DFT results

When unstrained PbO (P4/nmm) is measured, the smallest direct gap is 2.84 eV (300 K, optical absorption). Within r²SCAN+rVV10, α-PbO ((110) biaxial strain, ε = +3%) is found to have a calculated lowest direct bandgap of 2.528 eV. Within r²SCAN0, 4H-Ge (-0.8% axial strain in the [11-20] direction) is found to have a calculated lowest direct bandgap of 1.390 eV. W2Mo2S7Se in P3m1 (+1.5% biaxial strain in the (0001) plane, other dimensions held) was studied in SCAN0, where its calculated lowest direct bandgap equals 2.446 eV. Within hybrid DFT (HSE06), orthorhombic AlInB₂P₄ in Pmm2 (at a pressure of 7.5 GPa) is found to have a calculated lowest direct bandgap of 0.955 eV. As measured, unstrained GaAgTe2 (I-42d) has a band gap of 1.15 eV. Within DFT (PBEsol), chalcopyrite GaAgTe₂ ([100], [001] shear strain component = +2.4%) is found to have a calculated lowest direct bandgap of 0.247 eV. monoclinic HgAg₂GeS₃Se in Cm was studied in HLE16, where its calculated lowest direct bandgap equals 1.144 eV. Within hybrid DFT (HSE06), orthorhombic Sn₂MgS₂Se in Immm is found to have a calculated lowest direct bandgap of 1.170 eV. Within HSE06+D3(BJ), ScInS3 in Cmc21 is found to have a calculated lowest direct bandgap of 2.745 eV. tetragonal Mg₂SSe in P-4m2 was studied in DD-RSH-CAM, where its calculated lowest direct bandgap equals 4.575 eV. Within DD-r²SCANH+SOC, cubic Sn₆SiO₈ in F-43m ([110], [001] shear strain component = +3.38%) is found to have a calculated lowest direct bandgap of 3.316 eV. triclinic Bi₂Cs₂O₅ in P1 ([100] axis strained by -2.25%, remaining dimensions unchanged) was studied in HSEsol, where its calculated lowest direct bandgap equals 2.881 eV. Within WC, CsIF in I4/mmm is found to have a calculated lowest direct bandgap of 2.024 eV. Within sX-LDA, monoclinic NbScS₄ in P2/c is found to have a calculated lowest direct bandgap of 1.054 eV. Measurements on GaS (P63/mmc) find a smallest direct gap of 3.05 eV (hexagonal). hexagonal GaS was studied in DSH, where its calculated lowest direct bandgap equals 3.308 eV. Within hybrid DFT (HSE06), tetragonal Zn₄S₃Se in P-4m2 is found to have a calculated lowest direct bandgap of 3.030 eV. rhombohedral Al₂AsSb in R3m (+0.5% axial strain in the [11-20] direction) was studied in DFT (PBEsol), where its calculated lowest direct bandgap equals 0.378 eV. Within rev-vdW-DF2, orthorhombic ScAg₂F₅ in Immm is found to have a calculated lowest direct bandgap of 1.594 eV. monoclinic InBi₂SbTe₆ in Cm was studied in HSE06+D3(BJ), where its calculated lowest direct bandgap equals 0.933 eV and its directionally averaged hole effective mass (harmonic mean) equals 0.362 m_0. monoclinic AlGa₃PN₃ in Pm (+1.6% axial strain in the [100] direction) was studied in r²SCAN+D3(BJ) (remark: doubtful: the gap is so narrow that the bands may be crossed or inverted), where its calculated lowest direct bandgap equals 0.140 eV. orthorhombic Ga₆PAs₅ in C222 was studied in B1WC, where its calculated lowest direct bandgap equals 1.448 eV. Within hybrid DFT (HSE06), monoclinic In₆P₄SbAs in Cm ((010) biaxial strain, ε = -1.5%) is found to have a calculated lowest direct bandgap of 0.625 eV, an elastic strain energy of 4.872 meV per atom and an average in-plane stress (tensile positive) of -1.903 GPa. In experiments on unstrained ScN (rock-salt, Fm-3m), the smallest direct gap is 2.1 eV. Within HSEsol, rock-salt ScN in Fm-3m (+4.5% uniaxial strain along [111], other dimensions held) is found to have a calculated lowest direct bandgap of 1.796 eV, an elastic strain energy of 32.23 meV per atom and an applied uniaxial stress (σ > 0 for tension) of 20.51 GPa. tetragonal B₅N₂P₂As in I-4m2 (-3% axial strain in the [001] direction) was studied in r²SCAN50, where its calculated lowest direct bandgap equals 3.369 eV. Within GW (G0W0@HSE06), tetragonal InTlTe₂ in I-4m2 (with the lattice vectors of CsInTe₂) is found to have a calculated lowest direct bandgap of 1.359 eV. Within DFT (r2SCAN), Rb2YScS4 in P2/m is found to have a calculated lowest direct bandgap of 2.344 eV. Within GW (G0W0@HSE06), monoclinic AuK₅Br₄ in C2/m (with the lattice vectors of K₅AuCl₄) is found to have a calculated lowest direct bandgap of 5.932 eV. InAlO3 in R3m (+1.5% uniaxial strain along [11-20]) was studied in hybrid DFT (HSE06), where its calculated lowest direct bandgap equals 4.103 eV. Ag2ZnHfTe4 in I-4 was studied in B3LYP, where its calculated lowest direct bandgap equals 2.402 eV. Within hybrid DFT (HSE06), GeSi5 in I-4m2 (-1% uniaxial strain along [110]) is found to have a calculated lowest direct bandgap of 1.185 eV. Within AK13, KRb3Sr4Bi4 in I4mm (+3.6% biaxial strain in the (001) plane) is found to have a calculated lowest direct bandgap of 2.583 eV. In experiments on C (Fd-3m), the smallest direct gap is 7.02 eV (diamond, single crystal, 295 K, type IIb, optical). Within hybrid DFT (HSE06), cubic diamond (C) is found to have a calculated lowest direct bandgap of 7.039 eV. Within PBEsol+U, triclinic Ta₂Ca₂O₇ in P-1 (with the lattice vectors of Ca₂V₂O₇) is found to have a calculated lowest direct bandgap of 4.166 eV.